DFT results

Calculations on Pt$_{3}$Ba$_{2}$Li$_{14}$ (space group R32) with r²SCAN yield a V/N of 20 Å3/atom. With GGA-PBE, we obtain for Ba2MnF6 (space group Fm-3m) a V/N of 16 Å3/atom. Calculations on Cr$_{4}$Mn$_{3}$LaO$_{12}$ (space group C2/c) with r2SCAN+U yield a V/N of 11 Å3/atom. Calculations on ThPSe (space group P4/nmm) with r²SCAN yield a V/N of 23 Å3/atom. Calculations on Ba3Ti2Tc2O11 (space group P2/m) with r2SCAN+U yield a V/N of 13 Å3/atom. With r2SCAN+rVV10, we obtain for Bi$_{2}$Pd$_{2}$YLu (space group P$\bar{4}$m2) a V/N of 24 Å3/atom. With r2SCAN+rVV10, we obtain for Gd$_{2}$PI$_{2}$ (space group P$\bar{3}$m1) a V/N of 31 Å3/atom. With r²SCAN, we obtain for CoMgN (space group P4$_{2}$/mmc) a V/N of 12 Å3/atom. With GGA-PBE, we obtain for MnCrTi (space group P4$_{1}$22) a V/N of 13 Å3/atom. With r²SCAN, we obtain for AgKO$_{2}$ (space group Cmcm) a V/N of 19 Å3/atom. Calculations on CuVF6 (space group P21/c) with r2SCAN+U+rVV10 yield a V/N of 12 Å3/atom. Calculations on VPS$_{4}$ (space group C2/m) with r2SCAN+rVV10 yield a V/N of 21 Å3/atom. Calculations on In$_{5}$AgSe$_{8}$ (space group P$\bar{4}$2m) with r²SCAN yield a V/N of 29 Å3/atom. As measured, it has a volume of 27.86 Å³/atom (diffraction). Calculations on Ag4PbSnTe4 (space group P4mm) with HSEsol yield a V/N of 26 Å3/atom. Calculations on FeCo$_{3}$O$_{4}$ (space group P2$_{1}$) with r2SCAN+U yield a V/N of 12 Å3/atom. With r2SCAN+rVV10, we obtain for AcGeN (space group C2/m) a V/N of 21 Å3/atom.